Simulation summary

## MoWTe4 [C2/m], -1.5% uniaxial strain along [010]
PBE0 results
theoretical E_gap: 1.80 eV

## cubic SnSe2 [Fd-3m, #227]
HSE06@PBE results
theoretical E_gap: 0.96 eV
observed: SnSe2 (phase not stated): band gap 1.0 eV (indirect, bulk)

## O3-NaCoO2 [R-3m], at 15 GPa
SCAN results
theoretical E_gap: 2.40 eV

## tetragonal Fe2Co2N [P4/mmm, #123], -3.6% (001) biaxial strain
LAK results
theoretical E_gap: 0.00 eV

## orthorhombic PdCuSnBi [Pmm2, #25], keeping the AuCuSnBi lattice
GGA-PBEsol results
theoretical E_gap: 0.00 eV

## TiNb2MoN4 [P3m1], +1% biaxial strain in the (11-20) plane, other dimensions held
GGA-PBE results
theoretical E_gap: 0.00 eV

## La2ScAlO6 [C2/m]
HSE results
theoretical E_gap: 5.46 eV

## tetragonal CuAuRe2O8 [I-4, #82]
HSE results
theoretical E_gap: 1.86 eV

## Zr6CN3 [R3], -4.5% biaxial strain in the (0001) plane
GGA-PBEsol results
theoretical E_gap: 0.00 eV

## tetragonal Nb2O5 [I4/mmm, #139]
HSE06@PBE results
theoretical E_gap: 2.91 eV
observed: Nb2O5 (amorphous): band gap 3.4 eV

## monoclinic ordered Mg0.25Cd0.25Zn0.5S [Pm, #6], keeping the MgCdZn2Se4 lattice
GGA-PBEsol results
theoretical E_gap: 1.58 eV

## Ge3SiO8 [Cmmm]
PBE0 results
theoretical E_gap: 5.00 eV

## trigonal ordered Sc0.5In0.25Ga0.25N [P3m1, #156], keeping the Sc2InAlN4 lattice
GW (G₀W₀@PBE) results
theoretical E_gap: 2.15 eV

## KLaHf2O6 [Amm2], started as Amm2
revPBE results
theoretical E_gap: 3.61 eV

## ZrGeO4 [P-4m2]
WC results
theoretical E_gap: 0.79 eV

## wurtzite AlN
PBE+D3(BJ) results
theoretical E_gap: 4.31 eV
observed: band gap 6.3 eV (wurtzite, 298 K)

## 4H-SiC, (0001) in-plane biaxial strain of +1.5%, no out-of-plane cell relaxation
GGA-PBE results
theoretical E_gap: 2.21 eV
observed: unstrained SiC (4H, P63mc): band gap 3.25 eV (indirect)

## alpha-LiAlO2, -1% [0001] uniaxial strain
GGA-PBEsol results
theoretical E_gap: 6.22 eV

## α-Si3N4, +2.4% (10-10) biaxial strain
HSE06@PBE results
theoretical E_gap: 6.00 eV
observed: unstrained Si3N4 (P31c): optical gap 5.6 eV (powder, diffuse reflectance edge)

## monoclinic TiMoS2Se2 [Pm, #6]
PBE+D3(BJ) results
theoretical E_gap: 0.00 eV

## A15 V3As, +1.5% (110) biaxial strain
B3LYP results
theoretical E_gap: 0.00 eV
observed: unstrained V3As (A15, Pm-3n): band gap 0 eV (a metal, no gap)

## monoclinic MgCuO2 [Cm, #8]
vdW-DF-cx results
theoretical E_gap: 0.00 eV

## cubic Ba2PbSnO6 [Fm-3m, #225], keeping the Ba2TiSnO6 lattice
HSE results
theoretical E_gap: 1.62 eV

## Cd3HgS4 [P-43m]
GGA-PBE results
theoretical E_gap: 0.72 eV

## hexagonal AlSn [P-6m2, #187]
r²SCAN results
theoretical E_gap: 0.00 eV

## trigonal Ru3Ir2Co [P-3m1, #164], +0.75% [0001] uniaxial strain
GGA-PBEsol results
theoretical E_gap: 0.00 eV

## tetragonal ordered W0.75Mo0.25O3 [I4mm, #107], at a pressure of 2 GPa
r²SCAN results
theoretical E_gap: 0.69 eV

## monoclinic ordered Sn1.5Si1.5N4 [Pm, #6], +1.2% (010) biaxial strain
HSE06@PBE results
theoretical E_gap: 2.64 eV

## Gd2CoGa4Al4 [P4/mmm], +3.6% shear strain between [110] and [001]
GGA-PBE results
theoretical E_gap: 0.00 eV

## GaAl2P3 [P3m1], on the lattice of GaAl2As3
GW (G₀W₀@PBE) results
theoretical E_gap: 2.17 eV

## cubic C [Fd-3m, #227]
HSE03 results
theoretical E_gap: 5.08 eV
observed: band gap 5.5 eV (diamond, 298 K)

## orthorhombic Ge2N2O [Cmc21, #36]
HSE06@PBE results
theoretical E_gap: 3.83 eV